Computed values

Within PBE+D3(BJ), Ga4Tl4S3Se5 (space group P3m1) (under biaxial strain of +2% in the (0001) plane, other dimensions fixed) is found to have a strain energy per atom of 5.111 meV/atom and an average in-plane normal stress (+ tensile, − compressive) of 1.609 GPa.

GaAlBi2 (space group P3m1) (-3% uniaxial strain along [0001]) was studied in PBE, where its mean density of states in a window of roughly ±0.2 eV centred on E_F equals 0.053 states/eV per atom, its strain energy per atom equals 7.069 meV/atom and its uniaxial normal stress (compression negative) equals -2.250 GPa.

Co3Pd (space group P-6m2) was studied in PBEsol, where its lattice constant a equals 2.563 Å, its c lattice constant equals 8.146 Å, its density ρ equals 10.15 g/cm³ and its average nearest-neighbor distance equals 2.453 Å.

Within r²SCAN, CsCNS (space group Pnma) (-0.5% isotropic strain within the (001) plane) is found to have a directionally averaged hole effective mass (harmonic mean) of 3.907 m₀.

As measured, SiC (F-43m) has a band gap of 2.2 eV (β (cubic, diamond-type)). β-SiC was studied in HSE06@PBE, where its calculated band gap E_g equals 2.27 eV.

Within PET-OMat-S (machine-learned potential), Sb2TiAlO6 (space group Pmm2) is found to have a mean atomic volume of 12.7 A^3/atom.

BiGaZn6 (space group R-3m) was studied in rev-vdW-DF2, where its mean density of states in a window of roughly ±0.2 eV centred on E_F equals 0.335 states/eV per atom.

Nb5TaCN5 (space group P3m1) was studied in PET-OMAD-S (machine-learned potential), where its formation enthalpy equals -1.10 eV per atom.

Within HSE06, a two-dimensional (2D) nanosheet of ZrS2 (+2% uniaxial strain along the shortest lattice vector) is found to have a calculated band gap E_g of 2.10 eV.

ZnCd2BeSe4 (space group Pmm2) was studied in PET-OMat-S (machine-learned potential), where its formation enthalpy equals -0.64 eV per atom.

Within rev-vdW-DF2, SnGe7S2Se6 (space group Pm) is found to have a formation enthalpy of -0.31 eV per atom.

Within MACE-MPA-0 (machine-learned potential), V5HfCN5 (space group P3m1) (under biaxial strain of -3.6% in the (0001) plane, other dimensions fixed) is found to have a strain energy per atom of 48.44 meV/atom and an average in-plane normal stress (+ tensile, − compressive) of -24.50 GPa.

Within r2SCAN+rVV10, MgSnO2 (space group P21/m) is found to have a formation enthalpy of -2.01 eV per atom.

NbPb2InO6 (space group P4/mmm) was studied in SevenNet-l3i5 (machine-learned potential), where its frequency of the lowest Γ-point optical mode (negative values denote imaginary frequencies) equals -240.2 1/cm.

In the lab, MoWS2Se2 (alloy, P63/mmc) shows an optical gap of 1.74 eV (nanostructure, UV-Vis absorbance). MoWS2Se2 (space group Cm) (+1.6% [010] uniaxial strain, lateral dimensions fixed) was studied in GFN1-xTB (tight binding), where its calculated band gap E_g equals 1.21 eV.

In4TeSe2S (space group P3m1) was studied in PBE+D3, where its mean atomic volume equals 30.9 A^3/atom.